Computed values

GGA-PBEsol run on HfZrSi₂ (space group Pmn2₁), neutral vacancy on the Zr sublattice, simulation box of 32 atoms finished: mean outward shift of the defect site's first shell of neighbours = -0.076 Å, largest shift of a host atom = 0.114 Å
HSE03 run on 2H-MoTe2 (space group P63/mmc), sheet, 1 layer finished: computed band gap = 1.35 eV [measured: MoTe2 (P63/mmc): optical gap 1.1 eV (nanostructure, 1 layer, absorption spectrum)]
PBEsol+D3(BJ) run on wurtzite zinc sulphide, S-site Br, 1-in-18 replacement (remark: doubtful: it includes the strain energy of another functional's geometry) finished: substitution energy = 2.39 eV
GGA-PBE run on germanium(IV) nitride (space group I-43d), N-site C, 1-in-16 replacement finished: net spin moment of the cell = 1 μB, largest spin moment on one atom = 0.237 μB
SevenNet-l3i5 (machine-learned potential) run on Al₂PAs(11-20) (space group P3m1), slab thickness = 3.9 Å finished: surface energy = 0.63 J/m2
GGA-PBE run on ScInN₂ (space group P-4m2) finished: energy of mixing from ScN and InN in the F-43m structure = 5.535 meV/atom
GGA-PBEsol run on CdZnSe₂ (space group P-4m2), Zn-site Mg, 1-in-8 replacement finished: lattice constant a = 4.146 Å, lattice constant c = 5.925 Å, mean distance from the doped site to its 4 nearest neighbours = 2.570 Å, change in volume per atom = 0.954 %
GGA-PBEsol run on FeRu (space group C2/m) finished: volume = 11.7 Å³/atom
r2SCAN+rVV10 run on SnMoS₂Se₂ (space group Pm), isolated sheet, 2-layer (remark: doubtful) finished: work function = 5.78 eV
BLYP run on N-phase sodium niobium oxide(11-20), slab thickness = 5.5 Å finished: electron affinity = 2.10 eV
LDA run on CdHg₇Zn₂Te₁₀ (space group P1) (remark: doubtful: it includes the strain energy of another functional's geometry) finished: energy of mixing from Cd4ZnTe5 and Hg4ZnTe5 in the Cm structure = 1.167 meV/atom
PBE+D3(BJ) run on BaBiO₂Br(100) (space group I4mm), slab thickness = 8.1 Å finished: ionization potential = 4.81 eV
PET-OMAD-S (machine-learned potential) run on NbWTe₄ (space group P-6m2), neutral antisite W on the Nb sublattice, 24-atom supercell, elemental reference states (remark: doubtful: it includes the strain energy of another functional's geometry) finished: formation energy = 1.08 eV
GGA-PBEsol run on Pt3PdGe2Si2 (space group Pm), Al substituting for Ge (next to 2 Ge, 2 Pd and 4 Pt), 12.5% Al finished: density of states within about 0.4 eV of the Fermi level = 0.263 states/eV per atom
r²SCAN run on TaNb₃O₁₀ (space group Pm) finished: volume = 17.2 Å³/atom
LAK run on InGaAl₂Sb₄(010) (space group Cm), slab thickness = 6.6 Å finished: electron affinity = 4.63 eV